Computed values

ordered Zr0.5Ti0.5O2 (No. 119), +3% (001) biaxial strain by PBE => theoretical band gap 1.99 eV; vs lab value: unstrained Zr0.5Ti0.5O2 (alloy, Pbcn): band gap 3.65 eV (diffuse reflectance at room temperature)